Formula	Space group	Functional	Remark	Calculated band gap [eV]	experiment
Pb4CdO4I2	C2/m	r²SCAN+rVV10	-	2.41	-
Pb5Mg2O12	C2/m	r²SCAN+rVV10	-	0.86	-
Zn2ScO2N	P-3m1	HSE06+D3	-	2.02	-
EuAl2Ge2	P-3m1, trigonal	r²SCAN	-	0.00	-
BaAcTe2	R-3m, rhombohedral	r²SCAN	-	0.00	-
kesterite silver zinc tin sulfide	-	HSE06	-	1.64	-
Tm(SeO3)Cl	Pnma, orthorhombic	HSE06	4f levels left out	6.01	-
TlLaOF2	R-3m, rhombohedral	HSE06	-	3.04	-
lead dioxide	Fm-3m, cubic	GGA-PBE	-	0.00	PbO2 (β, P42/mnm): optical gap 1.7 eV
Mg2OsSi3	P63/mmc, hexagonal	r²SCAN	-	0.00	-
SrGeTeO6	P312, trigonal	HSE06	-	5.19	-
LuAsSe	P4/nmm, tetragonal	HSE06	-	0.00	-
YNi2Cu3	P6/mmm, hexagonal	r²SCAN	-	0.00	-
CsZnInF6	Imma, orthorhombic	r²SCAN	-	3.79	-
BaOsO5	Cm, monoclinic	HSE06	-	2.69	-
LiSi5BO12	C2221, orthorhombic	DD-r²SCANH	-	10.12	-
TlNi2Se2	I4/mmm, tetragonal	GGA-PBE	-	0.00	band gap 0 eV (a metal, no gap)
brizziite (sodium antimonate)	-	HSE06	-	4.69	band gap 3.6 eV (ilmenite)
LaTcSi	P4/nmm	r²SCAN	-	0.00	-
L12 Pt3Ga	Pm-3m	GGA-PBE	-	0.00	-
NbRhSn half-Heusler	-	r²SCAN	-	0.88	-
PbI2	P-3m1	an optimally tuned hybrid with spin-orbit coupling	-	2.37	band gap 2.3 eV (hexagonal, 300 K, direct)
wolframite-type indium vanadate	P2/c, monoclinic	HSE06	-	3.05	-
KCoS2	R-3m, rhombohedral	r²SCAN+rVV10	-	1.30	-